wurtzite ZnO (P63mc), on the r2SCAN structure / DD-r²SCANH with spin-orbit coupling / calculated band gap: 3.3 eV [lab value: band gap 3.2 eV (300 K)]
SrNa2GeS4 (#161) / OFR2 / lattice constant a: 23.400 Å / lattice constant c: 6.888 Å [lab value: a = 23.543, c = 6.946 Å (296 K, diffraction)]
Fe2Ge3 (P-4c2) / r²SCAN0 / lattice constant a: 5.759 Å / lattice constant c: 9.140 Å [lab value: a = 5.599, c = 8.953 Å (single crystal, 298 K, single-crystal X-ray diffraction)]
B2 LuIr (Pm-3m) / DFT-r2SCAN / spin moment of Ir: 0.10 μB
La5Ge3 (P63/mcm) / revPBE / net magnetic moment: 0.0 μB per atom
sulvanite Cu3NbS4 (P-43m) / DFT-PBE / volume: 21 Å³ per atom [lab value: volume 20.80 Å³/atom (294 K, diffraction)]
ferberite (iron(II) tungstate), cell and ions relaxed in r2SCAN+U / PBEsol with its own U and V / spin moment of Fe: 3.45 μB [lab value: ordered moment 4.75 μB (for Fe, at 30 K, by neutron diffraction, on a powder)]
hexagonal close-packed yttrium / r²SCANh / lattice constant a: 3.646 Å / lattice constant c: 5.907 Å [lab value: a = 3.65 Å (hexagonal)]
chalcopyrite copper gallium disulfide (#122) / B3LYP / electronic permittivity: 6.46 [lab value: electronic permittivity 6.15 (chalcopyrite)]
CoSb2O6 (P42/mnm) / DFT-PBE (remark: in its own antiferromagnetic order) / net magnetic moment: 0.0 μB per atom
rutile chromium(IV) oxide (#136) / r²SCAN+D4 / spin moment of Cr: 1.82 μB
LaCsP4O12 (#4) / revPBE+D3 / volume: 17 Å³ per atom [lab value: volume 16.23 Å³/atom (293 K, diffraction)]
L12 IrMn3 / r²SCAN+rVV10 / spin moment of Mn: 3.69 μB [lab value: ordered moment 2.6 μB (L12 (AuCu3 type), for Mn)]
Li2SO4·H2O (P21) / BEEF-vdW / volume: 11 Å³ per atom [lab value: volume 10.33 Å³/atom (diffraction)]
MnP-type NiSi (Pnma) / PBE0 / elastic constant C33: 262 GPa / elastic constant C44: 134 GPa / elastic constant C66: 148 GPa
matlockite-type barium fluoride chloride (#129) / DFT-PBEsol / lattice constant a: 4.344 Å / lattice constant c: 7.165 Å [lab value: a = 4.38, c = 7.23 Å (E01 type, X-ray diffraction)]
xenotime holmium orthophosphate / r²SCAN0 / isotropic shear modulus: 73.2 GPa / isotropic Young's modulus: 191 GPa / isotropic Poisson's ratio: 0.308 / elastic constant C11: 313 GPa / elastic constant C12: 33.4 GPa / elastic constant C13: 108 GPa [lab value: Young's modulus 170 GPa (polycrystal, 98% dense), Poisson's ratio 0.299 (polycrystal, 98% dense)]
rock-salt calcium monoselenide, structure relaxed with r2SCAN+rVV10 / HSE06 with spin-orbit coupling / calculated least direct gap: 3.89 eV [lab value: smallest direct gap 4.9 eV (NaCl structure, 2 K, at X)]
TiOBr (titanium(III) oxybromide) (#59) / DFT (LDA) / net magnetic moment: 0.0 μB per atom
spinel CdCr2Se4 (Fd-3m) / AM05 / volume: 22 Å³ per atom [lab value: volume 22.07 Å³/atom (diffraction)]
cubic barium tin oxide (#221) / rev-vdW-DF2 / formation energy: -2.4 eV per atom
Cu3Au-type Rh3Hf / MS2 / net magnetic moment: 0.0 μB per atom
Eu2ZnGe2OS6 (P-421m) / BEEF-vdW / volume: 24 Å³ per atom
rutile FeF2 (P42/mnm) / revPBE+D3 (remark: D3 may have made this false) / elastic constant C33: 149 GPa / elastic constant C44: 32.0 GPa / elastic constant C66: 72.0 GPa [lab value: C33 184 GPa (1.5 K)]
TiBe12 (titanium dodecaberyllide) (#139) / vdW-DF-cx / lattice constant a: 7.333 Å / lattice constant c: 4.166 Å [lab value: a = 7.36, c = 4.195 Å (ThMn12 type)]
LiZnN (lithium zinc nitride) (#216) / MS2 / lattice constant a: 4.852 Å [lab value: a = 4.877 Å (C1_b, ordered)]
Rh3Nb (#221) / LAK / volume: 15 Å³ per atom [lab value: volume 14.43 Å³/atom (diffraction)]
half-Heusler NiTiSb / LAK / formation energy: -0.4 eV per atom
o-FeLuO3 / r²SCAN+D3 / formation energy: -2.8 eV per atom
hcp Mg (P63/mmc) / optB88-vdW / bulk modulus: 35 GPa [lab value: bulk modulus 34 GPa (polycrystal, 293 K)]
skutterudite Ru4LaP12 / DFT-PBE / formation energy: -0.7 eV per atom
ZnMn2As2 (#164) / SCAN / volume: 18 Å³ per atom [lab value: volume 19.13 Å³/atom (diffraction)]